{"formula": "empressite (AgTe)", "xc": "GGA-PBE", "cell volume per atom [Å³ per atom]": 27.3, "experimental value": "volume = 25.74 Å³/atom (diffraction)"}
{"formula": "Ti2SiGe", "sg": "Pmmm", "case": "-1% uniaxial strain along [001]", "xc": "GGA-PBEsol", "lattice parameter along the a axis [Å]": 3.637, "unit-cell edge length b [Å]": 3.773, "unit-cell parameter c [Å]": 4.319, "mass per unit volume [g/cm³]": 5.505, "average nearest-neighbor distance [Å]": 2.620, "minimum distance from Ge to its nearest neighbors [Å]": 2.620}
{"formula": "ordered GdGa₀.₅Al₀.₅O₃", "sg": "R3̄", "xc": "PBEsol+U", "hole conductivity effective mass (directional harmonic mean) [m_0]": 1.041, "largest local spin magnetic moment μ_spin [μB]": 6.855}
{"formula": "cadmium thiogallate (CdGa₂S₄)", "sg": "Fd3̄m", "case": "[001] axis strained uniaxially by -2.4%", "xc": "GGA-PBEsol", "conduction-band effective mass [m_0]": 0.49, "experimental value": "unstrained CdGa2S4 (I-4): electron mass = 0.19 m_e (single crystal, in the basal plane, 10 K, analysis of measured exciton spectra)"}